pyrite-type CdS₂(001), film 12.6 angstroms in thickness by PBE -> calculated minimum vertical band gap 1.298 eV
quartz-type germanium(IV) oxide(0001), film 11.2 angstroms in thickness by HSE06@PBE -> calculated minimum vertical band gap 5.051 eV [observed: bulk GeO2 (hexagonal, quartz type, P3121): band gap 6.6 eV]
zinc-blende ZnSe in F-43m by r²SCAN -> calculated minimum vertical band gap 1.732 eV [observed: band gap 2.6 eV (cubic)]
rhombohedral ordered Mg₀.₅Zn₀.₅O in R3̄m, rhombohedral by PBEsol -> calculated minimum vertical band gap 2.905 eV [observed: Mg0.5Zn0.5O (alloy, P63mc): band gap 4.5 eV (film)]
CdI2-type germanium(II) iodide, 2D slab, 1L nanosheet by PBE -> calculated minimum vertical band gap 2.535 eV [observed: bulk GeI2 (P-3m1): band gap 2.59 eV (optical measurement)]
orthorhombic barium dichloride by r²SCAN -> calculated minimum vertical band gap 5.540 eV
rhombohedral BAlNP in R3m, rhombohedral by WC -> calculated minimum vertical band gap 1.588 eV
orthorhombic germanium(II) sulfide, 2D slab, 1L nanosheet by r²SCAN -> calculated minimum vertical band gap 1.991 eV [observed: bulk GeS (Pnma): smallest direct gap 1.6 eV (single crystal, room-temperature absorption)]
2H-SnS2 in P-3m1, sheet, 2 layers by LDA -> calculated minimum vertical band gap 1.557 eV [observed: bulk SnS2 (P-3m1): smallest direct gap 2.88 eV (optical measurement)]
trigonal AlYO₃(112̄0) in P3m1, trigonal, film 9.9 angstroms in thickness by HSE06@PBE -> calculated minimum vertical band gap 5.048 eV
rhombohedral Be₃CdS₃Se(112̄0) in R3m, rhombohedral, film 9.0 angstroms in thickness by HSE03 -> calculated minimum vertical band gap 2.813 eV
Sn3Se2S4 in P-1, sheet, 2 layers by HSE06@PBE -> calculated minimum vertical band gap 1.952 eV
rock-salt zinc monoxide(001) in Fm3̄m, cubic, film 10.8 angstroms in thickness by PBE -> calculated minimum vertical band gap 1.932 eV [observed: bulk ZnO (P63mc): band gap 3.2 eV (300 K)]
WSeTe in P-3m1, sheet, 1 layer by GLLB-SC -> calculated minimum vertical band gap 1.948 eV
orpiment (As2S3) in P21/c, sheet, 2 layers by HSE06@PBE -> calculated minimum vertical band gap 3.110 eV [observed: bulk As2S3 (phase not stated): smallest direct gap 2.9 eV (single crystal, optical absorption and reflectivity)]
Al5GaN6, (10-10) film, about 9 Å thick ({11-20} on the underlying hexagonal axes), with In for the outermost Al by PBEsol -> calculated minimum vertical band gap 1.201 eV
chalcopyrite MgSnAs₂(110), film 4.3 angstroms in thickness by PBEsol -> calculated minimum vertical band gap 1.297 eV
orthorhombic ordered GaAs₀.₈Sb₀.₂(100) in Imm2, orthorhombic, film 8.2 angstroms in thickness by PBE0@PBE -> calculated minimum vertical band gap 2.149 eV
β-Ge3N4 in P63/m by PBE0@PBE -> calculated minimum vertical band gap 3.881 eV
rhombohedral PbCdTe₂ in R3m, rhombohedral, 2D slab, 2L by PBE0@PBE -> calculated minimum vertical band gap 2.022 eV
monoclinic TaVO₅(010) in P2₁/m, monoclinic, film 9.3 angstroms in thickness by HSE06 -> calculated minimum vertical band gap 2.641 eV
rock-salt AgCl in Fm-3m, (001) surface, 16.3 Å film by PBE0@PBE -> calculated minimum vertical band gap 4.575 eV [observed: bulk AgCl (Fm-3m): smallest direct gap 5.1 eV (roughly, at an unstated temperature, from the absorption edge)]
trigonal Al₂BAs₃ in P3m1, trigonal by HSE06@PBE -> calculated minimum vertical band gap 1.143 eV
tetragonal PbSnO₂ in P4/nmm, tetragonal, 2D slab, 2L by PBE0@PBE -> calculated minimum vertical band gap 3.047 eV
beta-anhydrous magnesium chloride in P3̄m1, trigonal, 2D slab, 4L by HSE06@PBE -> calculated minimum vertical band gap 7.042 eV [observed: bulk MgCl2 (R-3m): band gap 9.2 eV]
rhombohedral ordered In₀.₅Ga₀.₅S in R3m, rhombohedral, 2D slab, 2L by vdW-DF -> calculated minimum vertical band gap 1.671 eV
orthorhombic diantimony triselenide (Sb₂Se₃) in Pnma, orthorhombic by r2SCAN+D4 -> calculated minimum vertical band gap 1.021 eV [observed: smallest direct gap 1.17 eV (orthorhombic, 298 K)]
cubic calcium dichloride (CaCl₂) in Fm3̄m, cubic, (111) surface, film 3.8 angstroms in thickness by PW91 -> calculated minimum vertical band gap 5.059 eV [observed: bulk CaCl2 (Pnnm): band gap 10.5 eV (single crystal, XPS and quantum yield)]
defect stannite zinc indium selenide by HSE06@PBE -> calculated minimum vertical band gap 1.679 eV [observed: ZnIn2Se4 (I-42m): band gap 1.82 eV (film, 293 K, optical absorption)]
orthorhombic sodium aluminum dioxide (NaAlO₂) in Pna2₁, orthorhombic, (010) surface, film 7.1 angstroms in thickness by HSE06@PBE -> calculated minimum vertical band gap 4.639 eV
1T-hafnium(IV) sulfide in P3̄m1, trigonal, 2D slab, 1L nanosheet by PBE0@PBE -> calculated minimum vertical band gap 3.836 eV
monoclinic iridium tribromide (IrBr₃) in C2/m, monoclinic, 2D slab, 1L nanosheet by HSE06@PBE -> calculated minimum vertical band gap 3.153 eV